DFT results

formula, symmetry, functional, result, experimental value
In₃P₂SCl, "Pmn2₁, No. 31", HSE06, calculated direct band gap 1.75 eV, -
AgBiP₂Se₆, "R3, No. 146", HSE06, calculated direct band gap 2.49 eV; ρ_calc 4.90 g/cm^3, "AgBiP2Se6 (R-3): smallest direct gap = 1.67 eV (20 K, micro-thermoreflectance)"
CsWAsO₆, "P4₁22, No. 91", r2SCAN, calculated direct band gap 2.60 eV, -
Hg₂Ta₂O₇, "C2/c, No. 15", HSE06, calculated direct band gap 2.80 eV; calculated band gap with SOC 2.71 eV, Hg2Ta2O7 (Fd-3m): band gap = 1.8 eV (n-type electrode)
Ca₃NbON₃, "R3m, No. 160", r²SCAN+rVV10, calculated direct band gap 2.50 eV, -
NaBiP₂S₆, "P2₁, No. 4", HSE06, calculated direct band gap 3.09 eV; calculated band gap with SOC 2.18 eV, -
GaSi₂P, "R3m, No. 160", HSE06, calculated direct band gap 1.99 eV, -
Ga₂SiF₆, "Fm3̄m, No. 225", HSE06, calculated direct band gap 5.38 eV, -
MgInBr₃, "R3̄, No. 148", HSE06, calculated direct band gap 3.56 eV, -
CeP5, P21/m, r2SCAN, calculated direct band gap 0.23 eV, -
K₃MoO₃(PO₄), "C2/m, No. 12", HSE06, calculated direct band gap 4.90 eV, -
alpha-CsReO₄, -, HSE06, calculated direct band gap 5.87 eV, -